Zr2CTe (space group P6_3/mmc, hexagonal) was studied in DFT (PBEsol), where its formation energy equals -1.02 eV per atom. ordered Cd0.5Hg0.5Te (space group P3m1, trigonal) (biaxially strained by +1.5% in the (0001) plane) was studied in hybrid DFT (HSE06), where its calculated energy gap equals 0.29 eV. Within DFT (PBEsol), ordered GaP0.75As0.25 (space group Cm, monoclinic) (+3% uniaxial deformation along [010], cell otherwise fixed) is found to have a directional harmonic mean hole mass ⟨1/mh*⟩⁻¹ of 0.163 mₑ. Within PET-MAD-S 1.6+D3(BJ) (machine-learned potential), ZnO (space group F-43m) is found to have a shear modulus (VRH average) of 38.32 GPa, a Hill Young's modulus EH of 105.9 GPa, an elastic constant C11 of 172.3 GPa, an elastic constant C12 of 138.8 GPa and an elastic constant C44 of 65.96 GPa. When ZnO (P63mc) is measured, the Young's modulus is 122 GPa (single crystal). When ZnO (zincite, P63mc) is measured, the shear modulus is 46.8 GPa (single crystal, 298 K). RuAl2 (space group I4/mmm, tetragonal) was studied in DFT (PBE), where its formation energy equals -0.65 eV per atom. Within MACE-MPA-0 (machine-learned potential), LaNiSi (space group I4_1md, tetragonal) (biaxially strained by -1% in the (001) plane) is found to have an atomic volume of 20.4 Å³/atom. Within DFT (PBE), MgZnO2 (space group Cm) (+3% shear strain between [100] and [010]) is found to have a strain-induced change in total energy of 1.490 meV/atom and a τ_shear of 1.300 GPa. CuAu-type In0.5Ga0.5P was studied in PET-OMAD-S+D3(BJ) (machine-learned potential), where its atomic volume equals 22.0 Å³/atom. Within GW (G₀W₀@LDA), SrTiO3 (space group Amm2) (-3% uniaxial strain along [001]) is found to have a calculated energy gap of 3.27 eV. Experiment gives unstrained SrTiO3 (Pm-3m) a band gap of 3.2 eV (powder, photoelectrochemical photocurrent spectrum). Within DFT (PBE), ZrNbC2 (space group R-3m, rhombohedral) (uniaxially strained by +1.5% along [0001]) is found to have an atomic volume of 12.1 Å³/atom. TiWO5 (space group Pmn21) was studied in DFT (PBE), where its me* equals 0.84 mₑ. Within DFT (PBE), Ni5Cd4Ga (space group P4/m, tetragonal) (in the Ni5Zn4Ga lattice) is found to have a ⟨dNN⟩ of 2.439 Å and a mean Cd-site bond distance (CN = 14) of 2.705 Å. cubic GeSe was studied in PW91, where its formation energy equals -0.22 eV per atom. Measurements on GeSe (Pnma) find a formation enthalpy of -50.3 kJ/mol (298.15 K). Within GFN1-xTB (tight binding), ordered Ge0.5Si0.5C (space group P3m1, trigonal) is found to have a calculated energy gap of 2.46 eV. Within PW91, ScFeGe (space group P-62m, hexagonal) is found to have a DOS near EF (about ±0.2 eV) of 1.054 states/eV per atom, a spin polarization P close to the Fermi level of -52.30 % and a max. atomic spin moment ms of 1.606 μB. In experiments on it, the ordered moment is 0.53 μB (hexagonal Fe2P-type, single crystal, for Fe, 4 K, single-crystal neutron diffraction). scheelite ThGeO4 (biaxially strained by -0.75% in the (001) plane) was studied in PET-OMat-S (machine-learned potential), where its atomic volume equals 12.9 Å³/atom. Measurements on unstrained ThGeO4 (I41/amd) find a volume of 14.24 Å³/atom (diffraction).